According to v2-sregTM, a (10-11)-oriented surface of AlB2-type TaB<sub>2</sub> (8.3 Å thick film) has a work function of 4.42 eV. Experimentally, TaB2 (P6/mmm) has a work function of 4.06 eV (extrapolated to 0 K from linear high-temperature dependence).
At the HSE06 hybrid DFT level, a (111)-oriented surface of Cs<sub>2</sub>ZrCl<sub>6</sub> in No. 225 (12.0 Å thick film) shows a calculated band gap of 5.18 eV. As measured, Cs2ZrCl6 (Fm-3m) has an optical gap of 4.77 eV (nanostructure, UV-visible absorption onset).
According to HSE12s, the (11-20) surface of MgLaNi2Ga2 in P-3m1 (4.2 Å film) has a calculated band gap of 0.00 eV.
According to r2SCAN meta-GGA, a W-for-Mo substitution in Nb<sub>2</sub>MoRu in No. 225 (1-in-8 replacement) has a substitution energy of 0.35 eV.
At the PET-OMat-S (machine-learned potential) level, BaLa<sub>2</sub>Co in No. 166 shows a volume of 37.6 Å³/atom.
At the r2SCAN meta-GGA level, a neutral Pd vacancy in CmPd<sub>3</sub> in No. 221 (32-atom cell, under curium-rich conditions) shows a defect formation energy of 0.33 eV.
According to SevenNet-0 (machine-learned potential), a K-for-Mo substitution in MoP in No. 156 (1-in-18 replacement) has a substitution energy of 3.88 eV.
According to SevenNet-l3i5+D3(BJ) (machine-learned potential), Ca<sub>2</sub>ScBiO<sub>6</sub> in No. 14 has a lowest optical phonon at the zone centre (negative if imaginary) of 79.54 cm⁻¹.
According to r2SCAN+SOC, a neutral interstitial H atom in Ba<sub>2</sub>Au<sub>4</sub>Zn<sub>3</sub>Ga in No. 115 (periodic cell with 30 atoms) has a density of states within about 0.4 eV of the Fermi level of 0.412 states/eV per atom.
According to MACE-MPA-0 (machine-learned potential), Nb<sub>7</sub>Mo in No. 139 has a lowest optical phonon at the zone centre (negative if imaginary) of 117.4 cm⁻¹.
According to r2SCAN+SOC, a P-for-C substitution in Y<sub>6</sub>In<sub>2</sub>C in No. 225 (1-in-4 replacement) has a density of states within about 0.4 eV of the Fermi level of 0.693 states/eV per atom.
According to HSE06 hybrid DFT, a (11-20)-oriented surface of La<sub>2</sub>Al<sub>2</sub>Se in No. 166 (8.7 Å thick film) (remark: doubtful: it includes the strain energy of another functional's geometry) has a surface energy of 1.16 J/m2.
At the r2SCAN+SOC level, a neutral In-on-Ta antisite in Ta3In in Pm-3n (32-atom cell) shows a density of states within about 0.4 eV of the Fermi level of 0.969 states/eV per atom.
At the DFT-LDA level, Rh4NiIn5 in P4/mmm (remark: doubtful: it includes the strain energy of another functional's geometry) shows an energy of formation of -0.37 eV/atom.
According to r2SCAN meta-GGA, a (110)-cut slab of TaNiGa (around 12 angstroms thick, outermost gallium swapped out for aluminum) has a density of states within about 0.2 eV of the Fermi level of 0.555 states/eV per atom.
According to PET-MAD-S 1.6 (machine-learned potential), Ta<sub>4</sub>NbSe<sub>4</sub> in No. 87 has a volume of 18.4 Å³/atom.